Calculated properties

## LuAg [No. 221]
DFT (PBE) results
lattice constant a: 3.559 Å
expt.: a = 3.54 Å (CsCl type, 298 K)

## WSeTe [No. 186], vanadium substituting for tungsten, -1.5% (0001) epitaxial strain, dopant fraction 1/8
PBE+D3(BJ) results
lattice constant a: 3.336 Å
lattice constant c: 13.19 Å
mean distance from the doped site to its 6 nearest neighbours: 2.571 Å
change in volume per atom: -0.980 %

## InAl3Ga2As6 [No. 156], carbon substituting for arsenic (C(As)) (site 2 of 6), doped with 16.7% carbon
DFT (PBEsol) results
lattice constant a: 3.917 Å
lattice constant c: 19.67 Å
mean distance from the doped site to its 4 nearest neighbours: 2.236 Å
change in volume per atom: -8.390 %

## Fe3Co2Pt [No. 123], ruthenium substituting for cobalt (Ru(Co)) (site 2 of 3), doped with 12.5% ruthenium
DFT (PBEsol) results
lattice constant a: 3.795 Å
lattice constant c: 9.988 Å
mean distance from the doped site to its 12 nearest neighbours: 2.548 Å
change in volume per atom: 1.623 %

## In3AlP2As2 [No. 160], germanium substituting for phosphorus (Ge(P)) (next to 1 Al and 3 In), doped with 12.5% germanium
DFT (PBE) results
lattice constant a: 4.213 Å
lattice constant c: 41.61 Å
mean distance from the doped site to its 4 nearest neighbours: 2.579 Å
change in volume per atom: 0.895 %

## CrB, (001)-oriented slab, ca. 7 Å thick
DFT (PBE) results
remark: doubtful
lattice constant a: 2.924 Å
lattice constant b: 7.835 Å
mean distance to the nearest neighbour: 1.943 Å
height between the outermost atoms: 5.841 Å

## N-melilite (Y2Si3N4O3)
DFT (PBEsol) results
lattice constant a: 7.580 Å
lattice constant c: 4.884 Å
density: 4.332 g/cm³
mean distance to the nearest neighbour: 1.796 Å
mean distance from Y to its 9 nearest neighbours: 2.537 Å
expt.: a = 7.599, c = 4.911 Å (time-of-flight neutron powder diffraction)

## Cu2InAlO4 [No. 12], palladium substituting for copper (Pd(Cu)), doped with 25% palladium
DFT (PBE) results
lattice constant a: 11.86 Å
lattice constant b: 3.082 Å
lattice constant c: 5.474 Å
mean distance from the doped site to its 2 nearest neighbours: 2.011 Å
change in volume per atom: 1.089 %

## ordered Sc0.6In0.4N [No. 12]
DFT (PBEsol) results
lattice constant a: 10.65 Å
lattice constant b: 3.222 Å
lattice constant c: 7.834 Å

## HfZrTiN3 [No. 44]
DFT (PBEsol) results
lattice constant a: 3.136 Å
lattice constant b: 4.444 Å
lattice constant c: 9.399 Å
density: 9.118 g/cm³
mean distance to the nearest neighbour: 2.188 Å
shortest distance between two atoms: 2.175 Å

## Ge7Si5 [No. 156], aluminum substituting for silicon (Al(Si)) (site 2 of 5), substitution level 1/15
DFT (PBE) results
lattice constant a: 3.998 Å
lattice constant c: 19.51 Å
mean distance from the doped site to its 4 nearest neighbours: 2.477 Å
change in volume per atom: 0.587 %

## GaAlSb2 [R3m], Se substituting for Sb (next to 3 Al and 1 Ga), 1 in 14
DFT (PBE) results
lattice constant a: 4.383 Å
lattice constant c: 21.69 Å
mean distance from the doped site to its 4 nearest neighbours: 2.650 Å
change in volume per atom: -0.118 %

## CdSnPBi [No. 160]
DFT (PBE) results
lattice constant a: 4.482 Å
lattice constant c: 22.41 Å
density: 6.018 g/cm³
mean distance to the nearest neighbour: 2.650 Å
shortest distance between two atoms: 2.524 Å

## GeSb2SeTe3 [No. 160]
rev-vdW-DF2 results
lattice constant a: 4.215 Å
lattice constant c: 40.55 Å
density: 6.213 g/cm³
mean distance to the nearest neighbour: 2.943 Å
mean spacing of the layers: 13.52 Å

## GaSi11N16 [No. 6]
DFT (PBE) results
lattice constant a: 7.701 Å
lattice constant b: 5.890 Å
lattice constant c: 7.733 Å

## NaAuTe [No. 194]
DFT (PBE) results
lattice constant a: 4.704 Å
lattice constant c: 8.703 Å
density: 6.921 g/cm³
mean distance to the nearest neighbour: 2.970 Å
shortest distance between two atoms: 2.716 Å
expt.: a = 4.567, c = 8.483 Å (diffraction)

## RuCo3GeSi3 [No. 146]
DFT (PBE) results
lattice constant a: 6.422 Å
lattice constant c: 8.023 Å

## Cd4SeTe3 [R3m], V substituting for Cd (site 1 of 4), 25% V
DFT (PBEsol) results
lattice constant a: 4.469 Å
lattice constant c: 43.65 Å
mean distance from the doped site to its 4 nearest neighbours: 2.677 Å
change in volume per atom: -4.029 %

## HfTi2NbN4 [No. 12], zirconium substituting for hafnium (Zr(Hf)), doped with 25% zirconium
r2SCAN meta-GGA results
remark: doubtful: the cells may differ in a second way, such as a distortion that only some of them made, so their differences needn't come from the stated change
lattice constant a: 10.26 Å
lattice constant b: 3.066 Å
lattice constant c: 5.384 Å
change in volume per atom: 0.367 %

## WNbS2Se2 [No. 156], antimony substituting for sulfur (Sb(S)) (next to 3 W), substitution level 1/8
PBE+D3(BJ) results
lattice constant a: 3.305 Å
lattice constant c: 12.31 Å
mean distance from the doped site to its 3 nearest neighbours: 2.778 Å
change in volume per atom: 0.774 %

## wurtzite SnC [P63mc]
DFT (PBE) results
lattice constant a: 3.585 Å
lattice constant c: 5.869 Å

## HfSiO4 [I41/amd], Zr substituting for Hf, 1 in 6
DFT (PBE) results
lattice constant a: 6.630 Å
lattice constant c: 6.010 Å
mean distance from the doped site to its 8 nearest neighbours: 2.213 Å
change in volume per atom: 0.346 %

## LiAlS2 [No. 160], tin substituting for aluminum (Sn(Al)), substitution level 1/7
DFT (PBEsol) results
lattice constant a: 3.806 Å
lattice constant c: 19.22 Å
mean distance from the doped site to its 4 nearest neighbours: 2.638 Å
change in volume per atom: 3.240 %

## ZrSiC2 [No. 186]
DFT (PBEsol) results
lattice constant a: 3.284 Å
lattice constant c: 11.23 Å
density: 4.538 g/cm³
mean distance to the nearest neighbour: 1.970 Å
shortest distance between two atoms: 1.897 Å

## BeZn2S2Se [No. 156]
r2SCAN meta-GGA results
lattice constant a: 3.756 Å
lattice constant c: 9.270 Å
density: 4.147 g/cm³
mean distance to the nearest neighbour: 2.271 Å
shortest distance between two atoms: 2.221 Å

## ordered Mg0.5Zn0.5Se [No. 156]
DFT (PBE) results
lattice constant a: 4.147 Å
lattice constant c: 6.787 Å
density: 4.068 g/cm³
mean distance to the nearest neighbour: 2.513 Å
shortest distance between two atoms: 2.486 Å

## NbWSe4 [No. 187], iron substituting for tungsten (Fe(W)), substitution level 1/4
rVV10 results
lattice constant a: 3.435 Å
lattice constant c: 12.90 Å
mean distance from the doped site to its 6 nearest neighbours: 2.514 Å
change in volume per atom: -0.722 %

## Nb2O5 [P21/m]
PBE+D3(BJ) results
lattice constant a: 6.665 Å
lattice constant b: 3.800 Å
lattice constant c: 7.087 Å
density: 4.918 g/cm³
mean distance to the nearest neighbour: 1.831 Å
β of the conventional cell: 90.19 °
expt.: Nb2O5 (phase not stated): density = 4.47 g/cm³ (theoretical (fully dense))

## AuCuO [Cmme]
DFT (PBEsol) results
lattice constant a: 6.065 Å
lattice constant b: 6.902 Å
lattice constant c: 4.246 Å

## HfZr2TiN4 [No. 65]
DFT (PBE) results
lattice constant a: 6.367 Å
lattice constant b: 9.030 Å
lattice constant c: 3.202 Å

## HfZr3Ti2N6 [No. 38]
r2SCAN meta-GGA results
lattice constant a: 4.485 Å
lattice constant b: 4.484 Å
lattice constant c: 13.45 Å

## InGa3Se3S [No. 156]
PBE+D3(BJ) results
lattice constant a: 3.789 Å
lattice constant c: 15.91 Å